We ran an optimally tuned hybrid (PBE-based) on Li7O2Br2Cl [I4/mmm] and found that its tuned share of exact exchange at short range is 34.0 % and its spread of the Wannier function that it's tuned on is 0.97 Å².
We ran an estimate of Ce³⁺'s light (r²SCAN+U ΔSCF and a learned potential's force constants, scaled to measurement) on BaAl2O7B2 [R32] and found that its estimated energy of Ce³⁺'s 5d-4f emission is 4.14 eV.
We ran DFT-r2SCAN on the (3 1 0) surface of Cu2Tb3Ge4 [C2/m] (remark: on (310), with the saddle 0.68 eV below the gas) and found that its barrier to splitting gaseous H2O in r2SCAN is 0.00 eV.
When Mg26PbSe27 [Fm-3m] is calculated with B3LYP, the net magnetic moment is 0.00 μB per atom.
We ran DFT-r2SCAN on the (3 1 2) surface of CuAl2-type Fe2B and found that its work function is 4.44 eV. In the lab, Fe2B (I4/mcm) shows a work function of 3.3 eV.
We ran DFT-r2SCAN on MoPd7 [C2/m] and found that its density is 11.76 g/cm³, its energy above competing phases is 15 meV/atom, its cohesive energy is 4.37 eV/atom and its states at Fermi level is 0.88 per eV per atom.
When Sc2La2Ge2O [I4/mmm] is calculated with r²SCAN+rVV10, the volume is 21.6 Å³ per atom.
We ran HSEsol on ZnPb15Te16 [Im-3m] and found that its density is 8.27 g/cm³ and its energy above competing phases is 36 meV/atom.
When Ba8Sr7Bi8MgIn8O48 [P1] is calculated with B3LYP, the theoretical band gap is 2.00 eV.
When Au4ZrMg [C2/m] is calculated with DFT-r2SCAN, the formation energy is -0.59 eV per atom.
We ran DFT-r2SCAN on ZnPd3Hf2 [P4mm] and found that its density is 12.24 g/cm³, its energy above competing phases is -27 meV/atom, its cohesive energy is 5.15 eV/atom and its states at Fermi level is 0.38 per eV per atom.
We ran DFT-HSE06 on AlNdGe2O7 [P21/c] (remark: 4f levels left out) and found that its theoretical least direct gap is 5.69 eV.